tetragonal lanthanum rhodium germanide (LaRhGe3) [No. 107], (100) surface, slab thickness = 8.9 Å by LDA (remark: doubtful) -> density of states within about 0.2 eV of the Fermi energy 0.480 states/eV per atom
C15 TaV2 [No. 227], neutral nitrogen interstitial, Ta-rich limit, 24-atom supercell by PBE -> formation energy -1.7 eV
LaPt2Si2 [P4/nmm], Ge substituting for Si (4-fold site), 25% Ge by PBE -> density of states within about 0.4 eV of the Fermi energy 0.511 states/eV per atom
cubic palladium monosilicide [No. 198] by revTPSS -> density of states within about 0.4 eV of the Fermi energy 0.378 states/eV per atom
rhombohedral magnesium zinc oxide (MgZnO2) [No. 160] by HSE06@PBE -> calculated smallest direct gap 3.459 eV [experiment: MgZnO2 (alloy, P63mc): band gap = 4.5 eV (film)]
trigonal IPZn2 [No. 156], (11-20) surface, slab thickness = 4.0 Å by revPBE+D3 -> valence band maximum below the vacuum level 5.7 eV
PbSO3 [P21/m], (010) surface, 10.6 Å film by PBEsol -> γ_surf 0.4 J/m²
L10 PdPt [P4/mmm] by PBE (remark: doubtful) -> density of states within about 0.4 eV of the Fermi energy 1.566 states/eV per atom, mixing energy relative to Pt and Pd in the Fm-3m structure -34.15 meV/atom
rhombohedral bismuth ferrite [No. 161], (11-20) surface, slab thickness = 10.9 Å by PBEsol (remark: not the ground state; doubtful: the cells may differ in a second way, such as a distortion that only some of them made, so their differences needn't come from the stated change) -> γ_surf 0.9 J/m²
rhombohedral Ce-Ir compound CeIr3 [No. 166] by SCAN (remark: doubtful: the average over energy may be far from the value at the Fermi level itself, and can even change the other way) -> density of states within about 0.4 eV of the Fermi energy 1.306 states/eV per atom
rutile tin dioxide by HSE06@PBE -> calculated band-gap energy 2.8 eV [experiment: band gap = 3.8 eV (rutile, powder, UV-vis-NIR diffuse reflectance)]
β-MoSi2 [P6222], (0001) surface, 10.9 Å film by PET-OMAD-S (machine-learned potential) -> γ_surf 1.9 J/m²
monoclinic Cl2CoH4O2 [No. 12], nickel substitutional on cobalt, substituted fraction x = 1/4 by PBEsol0 -> calculated largest energy gap near the Fermi level 4.887 eV, calculated energy gap between occupied and unoccupied states 4.887 eV, total spin magnetic moment of the cell 11 μB, largest local spin magnetic moment μ_spin 2.700 μB
L12 ZrIr3 [Pm-3m], (111) surface, 13.8 Å film by PBEsol -> density of states within about 0.2 eV of the Fermi energy 0.966 states/eV per atom
monoclinic sodium silver aluminum oxide (Na2AgAl3O6) [No. 12] by r2SCAN+D4 (remark: doubtful: the cell and its end members may not have kept one structure) -> mixing energy relative to NaAlO2 and AgAlO2 in the R-3m structure 36.52 meV/atom
trigonal indium gallium sulfide (InGaS2) [No. 156] by PBE+D2 (remark: doubtful: it includes the strain energy of another functional's geometry) -> E_form -0.5 eV per atom
CGaMo2 MAX phase, neutral carbon-site vacancy, 32-atom supercell, referenced to the pure elements by r²SCAN -> formation energy 0.1 eV
cubic Ag-La compound Ag3La [No. 225] by PBEsol -> crystal density 8.822 g cm⁻³, average nearest-neighbor distance 3.046 angstrom, unit cell dimension a 7.035 angstrom, average distance from Ag to its 8 nearest neighbors 3.046 angstrom
trigonal beryllium zinc oxide (BeZnO2) [No. 156], neutral zinc-site vacancy, supercell size: 36 atoms by PBE -> avg. 1NN radial relaxation around the defect (+ outward, − inward) 0.010 angstrom, largest displacement of a host atom 0.130 angstrom
monoclinic MgNa2O4Si [No. 7] by MACE-MPA-0 (machine-learned potential) -> cell volume per atom 13 A^3/atom [experiment: volume = 12.65 Å³/atom (diffraction)]
monoclinic AsGaIn3P3 [No. 8] by PBE+D3(BJ) -> calculated largest energy gap near the Fermi level 0.453 eV, calculated energy gap between occupied and unoccupied states 0.453 eV
tetragonal platinum dibismuthide [No. 139] by WC -> density of states within about 0.2 eV of the Fermi energy 0.441 states/eV per atom, Fermi velocity averaged over the Fermi surface 7.658 10⁵ m/s
Ti5MoN6 [C2/m], (100) surface, 4.5 Å film by PET-OMat-S (machine-learned potential) -> γ_surf 2.5 J/m²
Ti3NiSi4 [Pmc21], Ta substituting for Ti (site 3 of 3), 16.7% Ta by PBE -> unit cell dimension a 3.663 angstrom, b-axis lattice constant 9.622 angstrom, lattice parameter c 6.543 angstrom, avg. dopant–NN distance (7 neighbors) 2.669 angstrom, lattice volume change on a per-atom basis 0.306 %
monoclinic yttrium scandium nitride (Y2Sc3N5) [No. 12], zirconium substitutional on scandium (site 1 of 2), substituted fraction x = 1/9 by r2SCAN+rVV10 (remark: doubtful: it includes the strain energy of another functional's geometry) -> substitutional energy -0.4 eV
orthorhombic iron nickel boride (Fe3NiB2) [No. 42] by MACE-MPA-0 (machine-learned potential) -> bulk modulus B0 224 GPa
Bi3SbSe3Te3, neutral tellurium-site vacancy (next to 3 Bi) in a sheet, supercell size: 20 atoms by HSE06 (remark: doubtful) -> valence band maximum below the vacuum level 5.0 eV
tetragonal dimanganese antimonide [No. 129], (100) surface, slab thickness = 7.7 Å by PBEsol (remark: not the ground state) -> density of states within about 0.2 eV of the Fermi energy 0.878 states/eV per atom, spin polarisation near the Fermi level -11.29 %, largest local spin magnetic moment μ_spin 3.345 μB
LiGaS2 [Pna21], (100) surface, 9.8 Å film by HSE06@PBE -> calculated smallest direct gap 3.618 eV [experiment: bulk LiGaS2 (orthorhombic Pna21): band gap = 4.15 eV (single crystal, optical absorption)]
rhombohedral Al5As3P2 [No. 160], (11-20) surface, slab thickness = 4.0 Å by r²SCAN -> CBM depth below vacuum 3.6 eV
trigonal titanium molybdenum nitride (TiMoN2) [No. 164] by PBE -> unit cell dimension a 2.862 angstrom, lattice parameter c 5.568 angstrom, crystal density 7.222 g cm⁻³, average nearest-neighbor distance 2.146 angstrom, average distance from Ti to its 6 nearest neighbors 2.132 angstrom
tetragonal CHfNZr [No. 123], neutral nitrogen-site vacancy, supercell size: 32 atoms by PBEsol -> avg. 1NN radial relaxation around the defect (+ outward, − inward) 0.085 angstrom, largest displacement of a host atom 0.108 angstrom